Calculated properties

Q: What does M08-SO give for Zn₃Cd₂S₃Se₂ [R3m, #160]?
A: The calculated band gap is 3.5 eV.

Q: What does TASK give for CaBePH [P3m1]?
A: The calculated band gap is 2.0 eV.

Q: What does WC give for D019 InNi₃ (under uniaxial strain of -2.4% in the [1-100] direction, other dimensions fixed)?
A: The calculated band gap is 0.0 eV.
In the lab, unstrained InNi3 (P63/mmc) shows a band gap of 0 eV (a metal, no gap).

Q: What does DFT-HSE06 give for InAl₂P₂Bi [Cm, #8]?
A: The calculated band gap is 1.1 eV.

Task: estimate the DFT-HSE06 result for RhHf₃ [Fm-3m, #225].
Answer: calculated band gap 0.0 eV

Task: estimate the OFR2 result for MoTeS4 [P2/m] (+2% biaxial strain in the (100) plane).
Answer: calculated band gap 0.0 eV

Task: estimate the DFT-r2SCAN result for GaInLi₂Se₄ [I-4, #82].
Answer: calculated band gap 2.4 eV

Q: What does r2SCAN50 give for AlSiCN [P3m1, #156]?
A: The calculated band gap is 7.1 eV.